Benchmark for Li2ZnSnS4 (Pc)

### Band gap
| source | value | notes |
|---|---|---|
| HSE06@PBE | 3.33 eV | calculated |
| HSE06 with spin-orbit coupling | 3.35 eV | calculated |
| DFT (PBEsol) | 2.19 eV | calculated |
| r2SCAN+rVV10 | 2.71 eV | calculated |
| WC | 2.18 eV | calculated |
| r2SCANh | 3.41 eV | calculated |
| DD-r2SCANH with spin-orbit coupling | 4.07 eV | calculated |
| DD-RSH-CAM | 4.23 eV | calculated |
| hybrid DFT (HSE06) | 3.37 eV | calculated |
| TASK | 3.47 eV | calculated |
| PBEsol+U | 2.30 eV | calculated |
| DD-RSH-CAM with spin-orbit coupling | 4.21 eV | calculated |
| DFT (r2SCAN) | 2.73 eV | calculated |
| HISS | 3.87 eV | calculated |
| lab | 2.87 eV | powder, diffuse reflectance |